Simulation summary

Compound; Symmetry; Case; experiment; Functional; Result
NiAs-type MnSe; P63/mmc; -; -; r²SCAN+rVV10; "density-of-states mass of the electrons 2.61 mₑ; electron mass in the lightest direction 0.62 mₑ; electron mass in the heaviest direction 3.26 mₑ; electrons' distance to the next band at their edge 1.42 eV; density-of-states mass of the holes 0.75 mₑ; hole mass in the lightest direction 0.31 mₑ"
trizinc tellurate; R3, No. 146; -; -; r²SCAN+rVV10; calculated band gap 2.02 eV
LuIrGe; Pnma, No. 62; -; -; r2SCAN; "share of sunlight that a flat surface absorbs 53 %; plasmonic quality −ε1/ε2 at 633 nm 0.00; reflectance at 633 nm 43 %; transmittance of daylight through a film 10 nm thick 30 %"
CaAuZn2P2; P6_3/mmc, No. 194; -; -; PBEsol; volume 18.8 Å³ per atom
Cs2TlSbBr6; Fm-3m, No. 225; -; -; HSE06; volume 42.5 Å³ per atom
Hg3Zn2(PO4)2; P2_1/c, No. 14; -; -; r²SCAN+rVV10 with independent particles and HSE06's gap, at 589 nm; "birefringence at 589 nm, if that lies below the direct gap 0.715; refractive index at 589 nm, if that lies below the direct gap 2.20"
BaSnF6; R-3; -; -; r²SCAN+rVV10; formation energy -3.42 eV per atom
caesium hydride; Cmcm, No. 63; temperature: 600, bands: hse06, doping: 20; -; Boltzmann transport at a constant relaxation time (r²SCAN's bands fitted to HSE06's, with spin-orbit coupling); "Seebeck coefficient with 10²⁰ holes per cm³ at 600 K from the bands alone 308 μV/K; conductivity mass with 10²⁰ holes per cm³ at 600 K 1.18 mₑ; complexity factor with 10²⁰ holes per cm³ at 600 K 3.1; peak power factor with holes at 600 K for 10 fs 37.4 μW/(cm K²); peak power factor with holes at 600 K for 10 fs along the best axis 58.2 μW/(cm K²); ratio of the best axis's peak power factor with holes at 600 K to the worst axis's at that doping 2.7"
HoCu3S3; R-3, No. 148; -; HoCu3S3 (trigonal, P-3): density = 5.96 g/cm³ (pycnometric); r²SCAN+rVV10; "density 6.30 g/cm³; energy above competing phases 1 meV/atom"
Y2Br3; C2/m; -; -; r2SCAN; electronic permittivity 6.93
Ti5N4S; R-3m, No. 166; -; -; phonons alone in PBEsol, at 300 K; mean free path of electrons at 300 K 2.3 nm
Ba2Al2GeSi; P-6m2; -; -; r2SCAN; volume 28.2 Å³ per atom
ZnAu2Br4; Ima2, No. 46; -; -; r2SCAN; net magnetic moment 0.00 μB per atom
NaTa(BO3)2; P-31c, No. 163; temperature: 300; -; r2SCAN; "share of the heat-carrying phonons' scattering that is by four-phonon collisions at 300 K by the Boltzmann equation in r2SCAN 13 %; free path beyond which half of the heat is carried at 300 K by the Boltzmann equation in r2SCAN 24.4 nm"
ZrSiSb; P4/nmm; -; -; r²SCAN+rVV10; "share of sunlight that a flat surface absorbs 50 %; plasmonic quality −ε1/ε2 at 633 nm 0.00; reflectance at 633 nm 44 %"
Hg2SnSe4; I-4, No. 82; -; -; r²SCAN+rVV10; "hole mass in the heaviest direction 0.65 mₑ; holes' distance to the next band at their edge 0.00 eV; electrons' least distance to the next band, among the states near their edge 1.83 eV; holes' least distance to the next band, among the states near their edge 0.00 eV; distance from the electrons' edge to the other spin's 0.00 eV; distance from the holes' edge to the other spin's 0.00 eV"
LiAs3O4Cl2; P1, No. 1; -; -; HSE06; calculated least direct gap 3.85 eV
NaMoO2(PO4); P2_1/c, No. 14; -; -; r2SCAN; net magnetic moment 0.00 μB per atom
CsTaWO6; Ima2, No. 46; -; -; r2SCAN; "density 7.00 g/cm³; energy above competing phases -42 meV/atom; cohesive energy 6.47 eV/atom"
zirconium(IV) fluoride; P2_1/c, No. 14; -; -; r2SCAN; net magnetic moment 0.00 μB per atom
Ba3Br5F; Amm2, No. 38; -; -; r²SCAN+rVV10; "lowest optical vibration at Γ 40 cm⁻¹; highest vibration at Γ, with the longitudinal shift 225 cm⁻¹; mean frequency of the polar vibrations 60 cm⁻¹"
Li4PdPt3; P-6m2, No. 187; -; -; optB86b-vdW; volume 13.7 Å³ per atom
SbAsO4; P2_1/m, No. 11; -; -; r²SCAN+D4; "density 4.88 g/cm³; energy above competing phases 26 meV/atom"
Ba2Rh3PdH; R3m; -; -; PBEsol; "logarithmic mean energy of the phonons that couple 11.8 meV; London penetration depth without defects 79 nm; coherence length without defects 1737 nm; product of λ and the phonons' mean square energy 194 meV²"
AgGaGeSe4; I-4, No. 82; -; Ag0.5Ga0.5Ge0.5Se2 (alloy, I-42d): band gap = 2.01 eV (UV-Vis diffuse reflectance); HSE06; calculated least direct gap 2.29 eV
Tl2MoO2F4; Cm, No. 8; -; -; r2SCAN; net magnetic moment 0.00 μB per atom
Y3CdO; Pm-3m, No. 221; -; -; anisotropic Eliashberg theory in PBEsol; superconducting temperature by anisotropic Eliashberg theory 0.0 K
potassium chloropalladite; P4/mmm, No. 123; -; density = 2.67 g/cm³ (flotation); PBE; "density 2.50 g/cm³; energy above competing phases -54 meV/atom; cohesive energy 3.02 eV/atom"
NbSbO4; Pna2_1, No. 33; -; volume = 13.47 Å³/atom (diffraction); PBEsol; volume 13.4 Å³ per atom
TlSn4SbO12; P21212; -; -; r2SCAN; net magnetic moment 0.00 μB per atom
Sr2CoSbO6; I4/mmm, No. 139; -; -; r²SCAN+U; "density 6.05 g/cm³; energy above competing phases 7 meV/atom"
CdSbBr2; P-3m1, No. 164; -; -; HSE06; calculated least direct gap 1.14 eV